DFT results

| Crystal | Space group | System | Functional | Remark | Result | measured |
|---|---|---|---|---|---|---|
| C54H58Si2 | No. 2 | - | PET-OMAD-S+D3(BJ) (machine-learned potential) | - | heat of formation -0.04 eV atom⁻¹ | - |
| L10 CoPt | No. 123 | +4.5% (001) biaxial strain, out-of-plane dimension fixed | LDA | - | net magnetic moment μ 1.14 μB/atom | unstrained CoPt (P4/mmm): net moment 1.2 μB/atom |
| CsRbSb2O5 | No. 1 | lattice fixed to that of CsRbBi2O5 | GGA-PBEsol | doubtful | hole effective mass (harmonic mean over directions) 3.433 m_e | - |
| NaClF | No. 139 | +1.6% (110) biaxial strain, out-of-plane dimension fixed | HSE06 | - | calculated direct gap Eg,dir 3.827 eV; ΔE vs. the undeformed cell 0.784 meV/atom; avg. in-plane stress (+ = tension) 0.765 GPa | - |
| C4H9N | No. 14 | sheared by +6.75% between the [100] and [010] axes | non-SCC DFTB+LJ (tight binding) | doubtful: the cell may not be fully relaxed | calculated direct gap Eg,dir 13.65 eV | - |
| RuCo3Ni2 | Amm2 | - | HSE06 | - | net magnetic moment μ 1.43 μB/atom | - |
| Nb5Pb | Cmmm | - | PET-OMat-S (machine-learned potential) | - | incompressibility 152 GPa | - |
| AlIn3S4 | No. 6 | - | r²SCAN | - | calculated bandgap 1.69 eV | - |
| Ta2Pd3Au4 | No. 12 | - | r²SCAN | - | heat of formation -0.25 eV atom⁻¹ | - |
| Cs2TlBiCl6 | No. 225 | - | r²SCAN | - | incompressibility 19 GPa | - |
| InGa2Se4 | No. 111 | +2.4% (100) biaxial strain, out-of-plane dimension fixed | LDA | - | mean density of states in a window of roughly ±0.2 eV centred on EF 0.328 states/eV per atom | - |
| Cr2NiIr5 | No. 139 | - | PET-OMat-S (machine-learned potential) | - | incompressibility 282 GPa | - |